Computed values

Measurements on unstrained BN (P-6m2) find an optical gap of 6.04 eV (deep-UV cryogenic micro-photoluminescence of the exciton). HSE06 hybrid DFT gives boron nitride (BN) in P-6m2, hexagonal (biaxially strained by +2% in the (0001) plane) a calculated energy band gap of 5.58 eV.
GW (G₀W₀@PBE) predicts that Li6O2ClBr in P4/mmm (+3.6% uniaxial strain along [001]) has a calculated energy band gap of 6.43 eV.
Experimentally, unstrained Ag5PS4Cl2 (Amm2) has a band gap of 2.71 eV (powder, UV-vis-NIR diffuse reflectance). HSE06@PBE gives Ag5PS4Cl2 in Amm2 (+1.6% biaxial strain in the (010) plane, other dimensions held) a calculated energy band gap of 2.43 eV.
Experimentally, SiO2 (P42/mnm) has an optical gap of 8.75 eV (single crystal, 290 K, optical absorption threshold). r2SCAN meta-GGA gives rutile-type silica a calculated energy band gap of 5.96 eV.
Experimentally, unstrained HgCu2GeS4 (high-temperature orthorhombic, Pmn21) has a band gap of 1.6 eV. DFT (PBEsol) gives HgCu2GeS4 in I-42m, tetragonal (cell parameters taken from Cu2FeGeS4) a calculated energy band gap of 0.41 eV.
DFT (PBEsol) predicts that Ni2HfSrSb2 in R3m, rhombohedral (+2% strain along the [1-100] axis, no transverse cell relaxation) has a calculated energy band gap of 0.00 eV.
DFT-LDA predicts that TiSiO4 in Cmmm has a calculated energy band gap of 1.03 eV.
r2SCANh gives SnGe3 in P63mc, hexagonal (biaxially strained by -0.5% in the (0001) plane) (remark: doubtful: the step to a band edge, which was taken from another method's bands, may not hold here) a calculated energy band gap of 0.00 eV.